Calculated properties

| Formula | Space group | Case | Method | Remark | Result | observed |
|---|---|---|---|---|---|---|
| mercury selenide | Cmc2_1, orthorhombic | - | SOGGA | - | Hill shear modulus 13.84 GPa; E_VRH 38.18 GPa; VRH Poisson's ratio 0.380; longitudinal acoustic velocity (polycrystalline average) 2.966 km s⁻¹; v_t (polycrystal) 1.307 km s⁻¹; elastic Debye temperature θ_D 143.6 K | HgSe (F-43m): shear modulus = 14.8 GPa (isotropic average of measured elastic constants), Poisson's ratio = 0.361 (isotropic average of measured elastic constants), Debye temperature = 151 K (from elastic constants, 10 MHz pulse-echo elastic constants) |
| Al3PAsSb | P3m1 | Se substituting for As (site 1 of 2), 1 in 8 | DFT-LDA | doubtful: it includes the strain energy of another functional's geometry | substitution energy E_sub 0.2 eV | - |